Calculated properties

PBEsol run on hcp silver finished: lowest zone-centre optic mode frequency (negative when imaginary) = 73.14 1/cm
PET-MAD-S 1.6 (machine-learned potential) run on trigonal GaAlBP3 (No. 156) finished: formation energy = -0.33 eV per atom
PBE run on rhombohedral ordered Sn0.2Si0.8C (No. 160) finished: harmonic mean of the directional hole effective masses = 0.606 mₑ
PBEsol run on orthorhombic Pd2InBi (No. 31) finished: theoretical band-gap energy = 0.00 eV
revPBE run on orthorhombic TiCoPtAl (No. 47) finished: near-Fermi-level density of states (DOS, window half-width ≈ 0.2 eV) = 0.661 states/eV per atom, average Fermi velocity = 3.153 10⁵ m/s, spin polarisation in the vicinity of the Fermi level = 32.56 %, max. atomic spin moment ms = 1.159 Bohr magnetons
PBEsol run on ilmenite magnesium metastannate, biaxially strained by -1.5% in the (0001) plane finished: strain component in the direction normal to (0001) = 1.124 %
LDA run on α-tin monoxide (No. 129), biaxially strained by +1.6% in the (001) plane finished: theoretical band-gap energy = 0.23 eV [measured: unstrained SnO (P4/nmm): band gap = 0.7 eV (indirect, optical absorption)]
PBEsol+U run on Cd4Zn3SeTe6 (R3m) finished: effective mass of electrons = 0.06 mₑ
PET-OMat-S (machine-learned potential) run on TaP (P-6m2) finished: C44 = 192.2 GPa, ν_VRH = 0.238, longitudinal acoustic velocity (polycrystalline average) = 5.739 km s⁻¹, transverse sound velocity vt of the polycrystalline aggregate = 3.365 km s⁻¹, elastic-constant Debye temperature TD = 441.3 K
PBE run on monoclinic B4Al4NP7 (No. 8) finished: ρ_calc = 2.654 g/cm³, average nearest-neighbor distance = 2.006 Å, unit-cell parameter a = 23.09 Å, lattice constant b = 3.468 Å, lattice parameter c = 5.986 Å, lattice angle β of the conventional cell = 94.22 °
LDA run on cubic ScNiBi (No. 216), lattice fixed to that of ScNiSb finished: theoretical minimum direct energy gap = 1.228 eV
MACE-MPA-0+D3(BJ) (machine-learned potential) run on tetragonal Sr2ZrPbO6 (No. 123), lattice fixed to that of Ba2ZrPbO6 finished: arithmetic mean of the Voigt and Reuss shear moduli = 64.82 GPa, polycrystalline Young's modulus (Hill) = 162.9 GPa, C11 = 195.5 GPa, C12 = 84.27 GPa, C13 = 54.75 GPa, C33 = 223.6 GPa
PET-OMat-S (machine-learned potential) run on WSSe, two-dimensional crystal, in-plane uniaxial ε = +1%, ⊥ shortest lattice translation finished: lowest zone-centre optic mode frequency (negative when imaginary) = 107.8 1/cm
PET-OMAD-S (machine-learned potential) run on rock-salt silver fluoride (No. 225) finished: mean atomic volume = 14.5 Å3/atom [measured: volume = 14.89 Å³/atom (diffraction)]
PBE run on monoclinic ordered Hf0.5Ti0.5O2 (No. 12), biaxially strained by +1% in the (010) plane finished: mean atomic volume = 13.3 Å3/atom
PBEsol run on rhombohedral InAlAsSb (No. 160), lattice fixed to that of GaAlAsSb finished: density of states at the Fermi level = 0.027 states/eV per atom
r²SCAN run on S-phase MgCuAl2, [100], [010] shear strain component = +2.25% finished: theoretical band-gap energy = 0.00 eV
r²SCAN run on trigonal TiTaN2 (No. 156), biaxially strained by +0.8% in the (0001) plane finished: unit-cell parameter a = 3.211 Å, lattice parameter c = 5.677 Å, ρ_calc = 8.416 g/cm³, average nearest-neighbor distance = 1.977 Å, minimum first-shell distance around Ta = 2.017 Å, longest Ta–X distance (X = first-shell neighbor) = 2.114 Å
r2SCAN+rVV10 run on L11 NiCu (R-3m), at 4 GPa finished: density of states at the Fermi level = 0.728 states/eV per atom, average Fermi velocity = 4.161 10⁵ m/s
PBEsol run on monoclinic GaSn11 (No. 8), biaxially strained by -0.8% in the (001) plane finished: unit-cell parameter a = 18.04 Å, lattice constant b = 5.560 Å, lattice parameter c = 6.279 Å, ρ_calc = 7.350 g/cm³, average nearest-neighbor distance = 2.957 Å, minimum first-shell distance around Ga = 2.810 Å
PBEsol run on rhombohedral Mg2SnGeO6 (No. 146) finished: formation energy = -2.20 eV per atom
PBE+U run on Sr4Cr2InO9 (Fmm2) finished: max. atomic spin moment ms = 2.530 Bohr magnetons
MACE-MPA-0 (machine-learned potential) run on rhombohedral antimony (No. 166) (remark: without LO-TO splitting) finished: highest phonon wavenumber at q = 0 (without LO–TO splitting) = 163 1/cm [measured: highest zone-centre phonon = 150 cm⁻¹ (at room temperature, by Raman spectroscopy, on crystalline antimony of 99.999% purity)]
PBE+D3(BJ) run on monoclinic indium monoselenide, +2.25% biaxial (010) strain at constant perpendicular cell length finished: theoretical minimum direct energy gap = 1.000 eV [measured: unstrained InSe (layered): smallest direct gap = 1.42 eV (optical)]